Calculated properties

WSSe in R3m by GFN1-xTB (tight binding) (remark: doubtful: it relaxed to a cell whose proportions differ from the given one's by over 8%) => volume 17.7 Å³ per atom
Al5Cu2Ti in I4/mmm by r²SCAN+rVV10 => volume 14.2 Å³ per atom
Zn11Mn3 in Immm by r²SCAN (remark: doubtful) => volume 14.6 Å³ per atom
C6F8O4 in P-1, at 4.5 gigapascals by PBEsol+D3 => volume 9.5 Å³ per atom
C10H12N2O8S2 in P-1, at 2 gigapascals by rVV10 => volume 9.4 Å³ per atom; vs expt.: C10H12N2O8S2 (P-1) at ambient pressure: volume = 10.53 Å³/atom (diffraction)
Cs2H2SSe in P-1, at 1.5 gigapascals by GGA-PBEsol => volume 24.7 Å³ per atom
L21 InPd2Zr by SevenNet-l3i5 (machine-learned potential) => volume 18.3 Å³ per atom
TiW2Se6 in P-6m2 by rVV10 => volume 22.4 Å³ per atom
Al5AgCu4 in P4/mmm, uniaxially strained by +1.2% along [110] by r²SCAN => volume 13.7 Å³ per atom
Ga3Al5As8 in Cm by GFN1-xTB (tight binding) => volume 22.5 Å³ per atom
V2NbTaPbO11 in R3m by GGA-PBEsol => volume 15.1 Å³ per atom
C6H2B2Cl2Se4 in P-1, -3% equibiaxial strain in (001) by rVV10 => volume 18.3 Å³ per atom
ordered Cd0.2Zn0.8S0.2Se0.8 in I-4m2 by GAM => volume 25.2 Å³ per atom
Ga2Mo in P6_222, +0.75% equibiaxial strain in (0001) by r²SCAN => volume 18.1 Å³ per atom
SiH2ClI in Pna2_1 by HSE06+D3 => volume 26.3 Å³ per atom
Zn2MgCaSe4 in Imm2 by r²SCAN => volume 27.6 Å³ per atom
CuSn6TeSe in P-6 by HSE => volume 26.1 Å³ per atom
Al4NiRu2 in R-3m by vdW-DF3-opt1 => volume 14.3 Å³ per atom
HfAc2N2S2 in I4/mmm by HSE => volume 19.9 Å³ per atom
SrAg6Sn2 in P4/mmm by SevenNet-l3i5 (machine-learned potential) (remark: doubtful: it relaxed to a cell whose proportions differ from the given one's by over 8%) => volume 22.8 Å³ per atom
CrVW3N5 in R3m by GGA-PBEsol (remark: not the ground state) => volume 9.4 Å³ per atom
Y3N2 in R-3m by r²SCAN => volume 18.5 Å³ per atom
SnCaC2O6 in R-3, +3% equibiaxial strain in (0001) by GGA-PBEsol => volume 13.2 Å³ per atom
strontium metaniobate (SrNb2O6) in P-31m, -2.4% equibiaxial strain in (0001) by HSE => volume 14.0 Å³ per atom; vs expt.: unstrained SrNb2O6 (P21/c): volume = 13.18 Å³/atom (diffraction)